DFT results

rev-vdW-DF2 gives Ge2YGaTe5 (R3m, #160) a volume of 29.3 Å³ per atom.
r²SCAN predicts that θ-CuGa2 has a volume of 15.2 Å³ per atom. Experiment gives it a volume of 15.59 Å³/atom (diffraction).